- ZnIn6Al2SnN10 [P1], compare: mixture: GGA-PBEsol PBEsol equilibrium volume 13.91 Å3/atom, energy of formation ΔEf (GGA-PBEsol) -0.281 eV atom⁻¹
- magnesium tetrafluoroborate [No. 12], (0 0 1)-oriented surface: r2SCAN+rVV10 IP 11.17 eV
- half-Heusler MnCoSb: r²SCAN highest magnetic moment on any atom 3.68 μB, magnetisation μ0M 0.73 T, magnitude of the spin polarization at the Fermi level 68 %, min(E_non-FM) − EFM 9.3 meV per magnetic atom [expt.: saturation moment per atom = 1.33 μB (C1b)]
- La2UO3Te2 [No. 129]: r²SCAN (remark: the magnetic order is undecided) highest magnetic moment on any atom 1.80 μB, magnetisation μ0M 0.14 T, magnitude of the spin polarization at the Fermi level 32 %, min(E_non-FM) − EFM 4 meV per magnetic atom
- Ga23Sn2As11P12 [No. 156]: HSE06 calculated E_gap 0.25 eV
- HoScReOs3 [No. 160]: r²SCAN volumetric mass density 15.44 g/cm3, decomposition energy ΔEd (compound minus competing phases) 54 meV atom⁻¹, D(EF) 0.92 per eV per atom
- angelellite (Fe4O3(AsO4)2): r2SCAN+U atomic volume 11.2 Å3/atom [expt.: volume = 11.08 Å³/atom (diffraction)]
- Sr4Pt [No. 64]: r2SCAN+rVV10 atomic volume 45.1 Å3/atom
- nickel selenide [No. 216]: r²SCAN atomic volume 18.4 Å3/atom [expt.: NiSe (P63/mmc): volume = 15.51 Å³/atom (diffraction)]
- Li2BaHfS4 [No. 121]: r2SCAN+rVV10 G-modulus 17 GPa, modulus of elasticity 46 GPa
- K7La5H2O10 [No. 166]: r²SCAN atomic volume 19.0 Å3/atom
- Ag35Se [P-6m2], (0001) surface: r²SCAN γ_surf 0.81 J/m^2
- Ba2NdCu3O6 [No. 123]: r²SCAN (remark: 4f moments left out) net magnetic moment μ 0.00 μB/atom
- LiBC [P-6m2]: r²SCAN ΔEf -0.43 eV atom⁻¹
- Ti3In2C2 [P-3m1]: r²SCAN volumetric mass density 6.27 g/cm3, decomposition energy ΔEd (compound minus competing phases) 24 meV atom⁻¹, energy of cohesion 5.61 eV atom⁻¹, D(EF) 0.39 per eV per atom
- Ba10La2Cu3O6N6 [No. 12]: r²SCAN ΔEf -1.63 eV atom⁻¹